compound; symmetry; system; method; remark; electron affinity [eV]; expt.
In2Si2O7; C2/m; (110) surface, 10.3 Å film; LDA; -; 5.16; -
S1 Se1 Sn1; C2/m, #12; sheet, 2-layer slab; HSE06@PBE; -; 5.10; -
Bi1 Sb1 Te3; P2/m, #10; sheet, 2-layer slab; PBE0@PBE; -; 3.99; -
(112̄0) Ge1 Mg1 N2 surface; P3m1, #156; 6.5 Å thick layer; PBE+D3; -; 4.08; -
(001) Ge surface; -; 7.1 Å layer with hydrogen surface passivation; PBE; -; 3.45; -
(101̄0) Ga1 N1 surface; -; 13.9 Å thick layer; r²SCAN; -; 4.02; electron affinity 4.06 eV ((10-10) face, scanning tunnelling spectroscopy in vacuum)
(010) Co1 In2 Na3 O6 surface; C2/m, #12; 14.1 Å thick layer; HSE06; -; 2.73; -
(112̄0) Al1 In1 O3 surface; R3c, #161; 10.3 Å thick layer; WC; -; 4.75; -
Sb2 Se1 Te2; R3m, #160; sheet, 2-layer slab; r²SCAN+D3(BJ); doubtful; 5.02; -
(100) Cu1 S2 Sb1 surface; Pnma, #62; 15.0 Å thick layer; PBEsol; -; 4.89; Cu1 S2 Sb1 (Pnma): electron affinity 3.43 eV (XPS)
Pt1 S1 Se3 Sn1; Pm, #6; sheet, 2-layer slab; HSE06; doubtful; 4.43; -
Ge2BiSbTe5; Cm; (010) surface, 12.3 Å film; LDA; -; 4.32; -
Ge1 Sb2 Te4; -; sheet; PBE; doubtful; 4.26; -
diamond cubic Si; Fd-3m; (111) surface, 12.6 Å film, hydrogen-capped; r²SCAN; -; 3.72; -
(0001) ordered Sn₀.₅Ge₀.₅ surface; R3̄m, #166; 7.1 Å layer with hydrogen surface passivation; RPBE; -; 4.15; -
Hf3 S5 Se1; -; sheet; PBE; -; 5.05; -
wurtzite CdTe; P63mc; (11-20) surface, 9.2 Å film; PBE0@PBE; -; 3.27; CdTe (F-43m): electron affinity 4.28 eV
ZrTiN2Cl2; P2/m; sheet, 2 layers; r²SCAN; -; 5.55; -
In4BrCl3; -; sheet; rSCAN; -; 2.51; -
In2SeS; P3m1; sheet, 2 layers; HSE06; -; 4.17; -
stishovite (SiO2); P42/mnm; (100) surface, 18.9 Å film; LAK; -; 3.46; SiO2 (amorphous): electron affinity 0.9 eV (300 K, approximate)
3R-WS₂; R3m, #160; sheet, 1L nanosheet; LDA; -; 4.01; -
CdCl2; -; sheet; HSEsol; -; 3.86; -
rhombohedral CrCl₃; -; sheet, 1L nanosheet; rev-vdW-DF2; -; 4.99; -